Simulation summary

Calculations on PdF4 (I4_1md) with DFT-HSE06 yield a theoretical lowest direct band-gap energy E_dir of 2.862 eV. Calculations on the ordered HgSe0.5Te0.5(11-20) surface (P3m1) (6.6 Å film) with PBE+D3(BJ) yield a theoretical lowest direct band-gap energy E_dir of 1.147 eV. With PBE0@PBE, we obtain for the ordered Hf0.5Zr0.5O2(010) surface (Pmmn) (3.5 Å film) a theoretical lowest direct band-gap energy E_dir of 6.310 eV. With HSE06@PBE, we obtain for the B1 YN(110) surface (6.9 Å film) a theoretical lowest direct band-gap energy E_dir of 1.919 eV. Measurements on bulk YN (Fm-3m) find a smallest direct gap of 1.45 eV (powder, optical absorption edge). With rVV10, we obtain for a sheet of BiInI2Br4 (P1) (1 layer) a theoretical lowest direct band-gap energy E_dir of 2.220 eV. With r2SCAN+rVV10, we obtain for SnPtS2Se2 (Pm) a theoretical lowest direct band-gap energy E_dir of 0.748 eV. With DFT (LDA), we obtain for a sheet of ordered W0.5Mo0.5S2 (Pmma) (1 layer) a theoretical lowest direct band-gap energy E_dir of 1.777 eV. In experiments on bulk W0.5Mo0.5S2 (alloy, P63/mmc), the smallest direct gap is 1.92 eV (80 K, reflectance). With vdW-DF-cx, we obtain for the trigonal Y2O2S(11-20) surface (5.6 Å film) a theoretical lowest direct band-gap energy E_dir of 2.149 eV. With rVV10, we obtain for ferroelectric LiTaO3 a theoretical lowest direct band-gap energy E_dir of 3.839 eV. When LiTaO3 (R3c) is measured, the smallest direct gap is 4.9 eV (298 K). Calculations on the Cs2SnI6(111) surface (Fm-3m) (13.9 Å film) with DFT-PBE yield a theoretical lowest direct band-gap energy E_dir of 0.493 eV. With PBE0+D4, we obtain for CuPt-ordered In0.5Ga0.5Sb (R3m) a theoretical lowest direct band-gap energy E_dir of 0.765 eV. As measured, In0.5Ga0.5Sb (alloy, F-43m) has a band gap of 0.34 eV. With DFT-PBE, we obtain for the (010) surface of Al2GaP2As (Imm2) (5.9 Å film) a theoretical lowest direct band-gap energy E_dir of 0.664 eV. Calculations on lithium niobate-type ZnGeO3 with GLLB-SC yield a theoretical lowest direct band-gap energy E_dir of 2.956 eV. Calculations on the rhombohedral LiNbO3(11-20) surface (R3c) (7.6 Å film) with DFT-PBE yield a theoretical lowest direct band-gap energy E_dir of 2.697 eV. Measurements on bulk LiNbO3 (R3c) find a smallest direct gap of 4.0 eV (single crystal, 298 K, direct transition). With HSE06@PBE, we obtain for the zinc-blende CdS(110) surface (F-43m) (10.5 Å film) a theoretical lowest direct band-gap energy E_dir of 2.373 eV. In experiments on bulk CdS (sphalerite, F-43m), the band gap is 2.42 eV (298 K). Calculations on a (110) film of InAs (about 11 Å thick) with DFT-PBEsol yield a theoretical lowest direct band-gap energy E_dir of 0.635 eV.